DFT results

| Formula | Space group | System | Functional | Remark | Result | expt. |
|---|---|---|---|---|---|---|
| monoclinic Hf$_{3}$ZrSe$_{6}$Te$_{2}$ | #8 | two-dimensional structure, 1-layer-thick film | rVV10 | - | conduction band minimum below the vacuum level 5.0 eV | - |
| trigonal YZr$_{2}$N$_{3}$ | #164 | - | PET-MAD-S 1.6 (machine-learned potential) | - | compression modulus 196 GPa | - |
| monoclinic Hf$_{2}$S$_{2}$SeTe | #6 | two-dimensional structure, 1-layer-thick film | DFT-r2SCAN | doubtful: it includes the strain energy of another functional's geometry | formation enthalpy -1.5 eV/atom | - |
| trigonal Y$_{3}$NiGa$_{3}$Sn$_{2}$ | #157 | V$_{\mathrm{Sn}}^{0}$ center, 27 atoms per supercell | optPBE-vdW | - | density of electronic states g(E) within roughly 0.4 eV on either side of the Fermi level 0.506 states/eV per atom | - |
| tistarite (Ti$_{2}$O$_{3}$) | - | - | DFT-HSE06 | doubtful | calculated band gap 1.1 eV | band gap 0.1 eV (corundum, earlier experiment) |
| Ge$_{6}$SnSe$_{8}$ | - | V$_{\mathrm{Se}}^{0}$ center (next to 2 Ge and 1 Sn) in a sheet, 30 atoms per supercell | HISS | - | calculated maximum gap around the Fermi energy 1.450 eV; calculated energy of the lowest unoccupied state relative to the highest occupied state 1.450 eV | - |
| monoclinic KTlS$_{3}$ | #9 | N$_{\mathrm{S}}$ center (next to 2 S), sublattice concentration 1/18 | DD-RSH-CAM | - | calculated maximum gap around the Fermi energy 1.998 eV; calculated energy of the lowest unoccupied state relative to the highest occupied state 1.998 eV; net spin magnetisation per cell 1 μ_B; largest on-site spin moment 0.463 μ_B | - |
| KGeH3 | P21/m | Sn substituting for Ge, 1 in 6 | DFT-HSE06 | - | calculated maximum gap around the Fermi energy 3.088 eV; calculated energy of the lowest unoccupied state relative to the highest occupied state 3.088 eV | - |
| orthorhombic Bi$_{2}$SeO$_{6}$ | #68 | (1 1 0) surface, 5.3 Å thin film | DFT-HSE06 | - | conduction band minimum below the vacuum level 2.8 eV | - |
| cubic TmIn$_{3}$ | #221 | - | SCAN+rVV10 | - | magnetic moment per atom 0.4 μ_B/atom | - |
| Engel's salt (KMgH$_{9}$C$_{2}$O$_{10}$) | - | Li$_{\mathrm{i}}^{0}$ center, 46-atom supercell, elemental reference states | DFT-HSE06 | - | formation enthalpy 1.1 eV | - |
| cubic PtN$_{2}$ | #205 | Ge$_{\mathrm{N}}$ center, sublattice concentration 1/16 | DFT-PBEsol | doubtful | net spin magnetisation per cell 0.272 μ_B; largest on-site spin moment 0.060 μ_B | - |
| triclinic LiCoSO$_{4}$F | #2 | Fe$_{\mathrm{Co}}$ center (site 1 of 2), sublattice concentration 1/4 | HSE12 | doubtful | calculated maximum gap around the Fermi energy 4.473 eV | - |
| orthorhombic MoCS | #36 | Cl$_{\mathrm{S}}$ center, sublattice concentration 1/12 | OFR2 | - | density of electronic states g(E) within roughly 0.4 eV on either side of the Fermi level 0.239 states/eV per atom | - |
| monoclinic CaLa$_{5}$Au$_{6}$ | #12 | V$_{\mathrm{Au}}^{0}$ center (next to 6 Au, 2 Ca and 6 La), 24-atom supercell, elemental reference states | DFT-HSE06 | doubtful: it includes the strain energy of another functional's geometry | formation enthalpy 1.8 eV | - |
| trigonal Ni$_{7}$Au$_{2}$ | #162 | Pt$_{\mathrm{Ni}}$ center (next to 6 Au and 6 Ni), sublattice concentration 1/21 | DFT (LDA) | - | density of electronic states g(E) within roughly 0.4 eV on either side of the Fermi level 1.528 states/eV per atom; near-E$_{F}$ spin polarization -62.54 %; largest on-site spin moment 0.643 μ_B | - |
| tetragonal RuPt$_{2}$CuAl$_{8}$ | #89 | Fe$_{\mathrm{Pt}}$ center (next to 8 Al and 2 Cu), sublattice concentration 1/8 | DFT-PBEsol | doubtful: the cells may differ in a second way, such as a distortion that only some of them made, so their differences needn't come from the stated change | density of electronic states g(E) within roughly 0.4 eV on either side of the Fermi level 0.455 states/eV per atom | - |
| orthorhombic SrTaNO$_{2}$ | #46 | - | DFT-PBEsol | - | calculated band gap 0.9 eV | SrTaNO2 (alloy, I4/mcm): band gap 2.11 eV |
| monoclinic InGa$_{3}$N$_{2}$As$_{2}$ | #6 | In$_{\mathrm{As}}^{0}$ center (next to 3 Ga and 1 In), 32-atom supercell, elemental reference states | DFT-r2SCAN | - | formation enthalpy 2.4 eV | - |
| W4CoCuAl10 | Pmmm | Ge substituting for Al (next to 6 Al, 1 Co, 1 Cu and 4 W), 10% Ge | DFT-r2SCAN | - | density of electronic states g(E) within roughly 0.4 eV on either side of the Fermi level 0.315 states/eV per atom; near-E$_{F}$ spin polarization -30.55 %; net spin magnetisation per cell 1.701 μ_B; largest on-site spin moment 1.620 μ_B | - |
| PtAuCuIn | I-4m2 | (100) surface, 9.9 Å film | DFT (LDA) | doubtful: it includes the strain energy of another functional's geometry | specific surface energy 1.5 J/m² | - |
| rhombohedral Hf$_{2}$PSe | #160 | As$_{\mathrm{P}}$ center, 14.3% As doping | SCAN+rVV10 | - | density of electronic states g(E) within roughly 0.4 eV on either side of the Fermi level 0.545 states/eV per atom | - |
| 2H-NbS2 | P63/mmc | Gd substituting for Nb, 1 in 8 | rVV10 | - | ΔE$_{sub}$ 0.0 eV | - |
| orthorhombic VWMo$_{2}$Si$_{8}$ | #35 | (0 1 0) surface, 11.7 Å thin film | DFT-r2SCAN | - | density of electronic states g(E) within roughly 0.2 eV on either side of the Fermi level 0.480 states/eV per atom | - |